Simulation summary

Hartree-Fock predicts that Al6AsN2P3 in P3m1, trigonal (+1% (0001) biaxial strain) has a calculated lowest direct bandgap of 6.105 eV.
DFT-HSE06 gives CuPN2 in I-42d (-1.6% uniaxial strain along [001]) a unit-cell edge length a of 4.511 angstrom, a c lattice constant of 7.500 angstrom, a density of 5.332 g/cc, an average nearest-neighbour interatomic distance of 1.756 angstrom, a shortest bond length from N to its first coordination sphere of 1.635 angstrom and a maximum first-shell bond length around nitrogen of 1.635 angstrom. As measured, unstrained CuPN2 (I-42d) has a = 4.503, c = 7.616 Å (powder X-ray diffraction).
OFR2 predicts that AlC2TeTi4 in P-6m2, hexagonal (fixed Ti4AlC2Se cell) has an electronic DOS in a window of about ±0.2 eV centered on the Fermi energy of 0.290 states/eV per atom.
DFT-r2SCAN gives Lu2Pt3PdGa2 in P3m1 a calculated E_g of 0.00 eV.